Computed values

r2SCAN run on Pr₂MgNi₂ (No. 127), (100) facet, without spin polarization finished: γ_surf = 1.11 J/m2
Our DFT code (r2SCAN) run on solid solution of 10 mol% MoS₂ in WS₂, Nb-doped at a level of 10^20.55 cm⁻³, grown under hydrogen (10^−2 bar, 800 °C, anion share 0.85) and thermally annealed at 500 °C (remark: hydrogen from H2 or its compound with the anion, whichever gives it the lower chemical potential; an upper limit) finished: log10 of the compensating charge concentration in cm⁻³ = 12
VASP (PBEsol, Makov-Payne) run on threefold-coordinated oxygen vacancy adjacent to Sc in polar HfO₂ at Δμ(O) = −2 eV (remark: Fermi level 2 eV below the conduction edge) finished: defect formation energy = 2.37 eV
r2SCAN+rVV10 run on La₂RuTl (No. 59), without spin polarization finished: mass density = 8.67 g cm⁻³, E_coh = 4.79 eV atom⁻¹, D(E_F) = 0.676 per eV per atom
r2SCAN+rVV10 run on GdSCl (Pmmn) finished: mean atomic volume = 27.0 Å3/atom
r2SCAN+rVV10 run on Ba₂CuO₂I (No. 59), (001) facet finished: IP = 4.33 eV
r2SCAN run on K₃Mg₂F₇ (No. 139) finished: net magnetization = 0.00 Bohr magnetons per atom
optB86b-vdW run on TlPb₂O₂Cl₃ (No. 12) finished: mass density = 6.90 g cm⁻³, decomposition energy ΔE_d (compound minus competing phases) = 22 meV/atom
effective-mass theory with HSE06 parameters and dopant level run on GaAs (dopant: Ge, doping level: 2×10¹³/cm³, strain: +0.48%) (remark: the next with an even envelope) finished: separation from the next energy level = 20.4 meV
the study of doping limits (r2SCAN, against HSE06's band edges) run on Cs2Ge2O3 (Pnma) finished: E_pin(p-type) − E_VBM = 0.17 eV
PBE run on tetragonal ThAs₂ finished: mean atomic volume = 24.2 Å3/atom [measured: volume 23.86 Å³/atom (diffraction)]
r2SCAN run on SrNi₂B₂C (No. 139) finished: net magnetization = 0.00 Bohr magnetons per atom
PBEsol interface line-up with HSE06 oxide band edges run on WC on a 2.3 nm/0.7 nm HfO₂/SiO₂ gate dielectric (3 N in the O plane) finished: gate effective work function = 4.33 eV
PBE run on breithauptite (NiSb) finished: E_form = -0.26 eV atom⁻¹ [measured: formation enthalpy -68 kJ/mol]
r2SCAN run on Fe₁₅Ge₁₃ (No. 166) (remark: the magnetic order is undecided) finished: net magnetization = 0.24 Bohr magnetons per atom
the learned potential PET-MAD, at its own relaxed structure and not DFT's run on LuW₂BC (No. 63) finished: MLIP-relaxed volume = 13.78 Å3/atom, ML-potential energy of formation for structures optimised with the same potential = -0.431 eV atom⁻¹, energy relative to competing phases from a machine-learning potential at its own optimized geometries = 23 meV/atom